With PBE+D3(BJ), we obtain for a free-standing 2D crystal of BaTe6Zr (Amm2) (1L) a D(E) averaged from about 0.2 eV below to about 0.2 eV above EF of 0.400 states/eV per atom.

With LAK, we obtain for a neutral tantalum-site vacancy (V_Ta) in N3Nb2Ta (P-6m2) (24-atom simulation cell) a D(E) averaged from about 0.4 eV below to about 0.4 eV above EF of 0.214 states/eV per atom.

With MACE-MPA-0 (machine-learned potential), we obtain for the (001) surface plane of BaSi (Cmcm) (film thickness 12.5 Å) a surface energy per unit area of 0.48 J m-2.

Calculations on rock-salt SiC (Fm-3m) with LDA yield a D(E) averaged from about 0.2 eV below to about 0.2 eV above EF of 0.132 states/eV per atom.

Calculations on Ge2InO7Y (C2) with MACE-MPA-0 (machine-learned potential) yield a ΔEf of -2.28 eV atom⁻¹.

Calculations on AuLa (Cmcm) with r2SCAN yield a D(E) averaged from about 0.2 eV below to about 0.2 eV above EF of 0.681 states/eV per atom and a Fermi-surface average of vF of 4.750 10⁵ m/s.

With PET-OMat-S+D3(BJ) (machine-learned potential), we obtain for the (11-20) surface plane of H3ISr2 (P-3m1) (film thickness 4.2 Å) a surface energy per unit area of 0.54 J m-2.

Calculations on the (11-20) surface plane of InLiO2 (R-3m) (film thickness 7.9 Å) with PBE0@PBE yield an ionization potential (IP) of 6.97 eV.

Calculations on 1T-S2Ta (P-3m1) with r2SCAN yield a D(E) averaged from about 0.2 eV below to about 0.2 eV above EF of 0.447 states/eV per atom and a Fermi-surface average of vF of 5.809 10⁵ m/s.

Calculations on Co6GeSi5Zr (P6mm) with LDA yield a ΔEf of -0.67 eV atom⁻¹.

Calculations on the (11-20) surface plane of CTaTi (P3m1) (film thickness 10.7 Å) with PBE (remark: doubtful: it includes the strain energy of another functional's geometry) yield a surface energy per unit area of 2.98 J m-2.

Calculations on a neutral silicon self-interstitial (Si_i) in ordered Si0.125Ge0.875 (Cmm2) (32-atom supercell at -1% equibiaxial strain parallel to (110), Si-rich growth conditions) with LDA (remark: doubtful: it includes the strain energy of another functional's geometry) yield a formation enthalpy of 3.58 eV.

Calculations on YInSi2O7 (C2) with r2SCAN yield a mh* (harmonic average over directions) of 2.436 m₀.

Calculations on a sheet of beta-GaS (P63/mmc) (4 layers) with HSE06 yield an ionization potential (IP) of 6.25 eV. In the lab, GaS (P63/mmc) shows an ionisation energy of 6.5 eV (ultraviolet photoemission in ultrahigh vacuum).

With PBE+D3(BJ), we obtain for HfS2Se2Sn (P2/m) a mean atomic volume of 23.8 Å3/atom.

Calculations on AsNbPTa (Pc) with PBE (remark: doubtful) yield a G_VRH of 99.86 GPa, a polycrystalline Young's modulus (Hill) of 253.3 GPa and a Poisson's ratio νH in the Hill approximation of 0.268.

Calculations on the (10-10) surface plane of F6K2Pt (P-3m1) (film thickness 15.3 Å) with r2SCAN (remark: doubtful: it includes the strain energy of another functional's geometry) yield a surface energy per unit area of 0.24 J m-2.

Calculations on the (100) surface plane of ordered Ga0.5Al0.5As (Pmn2_1) (film thickness 6.0 Å) with HSE06@PBE yield an ionization potential (IP) of 5.61 eV.

With PET-OMat-S (machine-learned potential), we obtain for the (100) surface of monoclinic CoGe (C2/m) (5.7 Å film) a surface energy per unit area of 1.67 J m-2.

With LDA, we obtain for AlAs2Ga2InSb2 (Pm) a ΔEf of -0.21 eV atom⁻¹.

Calculations on LaNbO4 (P2/c) with MACE-MPA-0 (machine-learned potential) yield a ΔEf of -3.27 eV atom⁻¹.

Calculations on a neutral nitrogen-site vacancy (V_N) (site 1 of 4) in N6Sc5Y (P2/m) (24-atom simulation cell) with r2SCAN yield a calculated width of the largest electronic gap close to EF of 0.490 eV and a calculated ε(lowest unoccupied) − ε(highest occupied) of 0.000 eV.

With PBE, we obtain for the (110) surface plane of monoclinic Ge2In2O7 (film thickness 10.6 Å) a surface energy per unit area of 0.74 J m-2.

With PBE, we obtain for zircon-type LuVO4 (I41/amd) a calculated Eg^dir of 2.897 eV. Experiment gives it a band gap of 3.76 eV (optical absorption).

Calculations on BaHfO6SrZr (P4/nmm) with LDA yield a calculated electronic band gap of 3.27 eV.

Calculations on Sn3GeO8 (Immm) with LDA yield a calculated width of the largest electronic gap close to EF of 1.139 eV and a calculated ε(lowest unoccupied) − ε(highest occupied) of 1.139 eV.

With PBEsol, we obtain for the (110) surface plane of Co3Fe (Pmmm) (film thickness 4.0 Å) a surface energy per unit area of 2.52 J m-2.

With PBE, we obtain for the (11-20) surface plane of BrPTi2 (P-6m2) (film thickness 5.0 Å) an ionization potential (IP) of 4.20 eV.

Calculations on chlorine on the sulfur site (Cl_S) (site 4 of 5) in SZn (Cm) (site fraction 1/15) with r2SCAN+SOC (remark: doubtful: it includes the strain energy of another functional's geometry) yield a ΔE_sub of 2.07 eV.

With PBE0, we obtain for manganese on the lithium site (Mn_Li) (site 2 of 3) in BrClLi6O2 (P4/mmm) (site fraction 1/18) a calculated ε(lowest unoccupied) − ε(highest occupied) of 2.500 eV, a net spin magnetization integrated over the cell of 4 μ_B and a maximum local spin moment of 3.316 μ_B.

With HSEsol, we obtain for S substituting for I in Na3Cl2I (P-3m1) (under +2.4% of biaxial strain in the (0001) plane (on the ordered crystal's own axes), 1 in 4) a calculated width of the largest electronic gap close to EF of 3.298 eV, a calculated ε(lowest unoccupied) − ε(highest occupied) of 0.000 eV and a maximum local spin moment of 0.489 μ_B.

Calculations on FePdSi4 (R-3m) with SevenNet-l3i5 (machine-learned potential) yield a ΔEf of -0.41 eV atom⁻¹.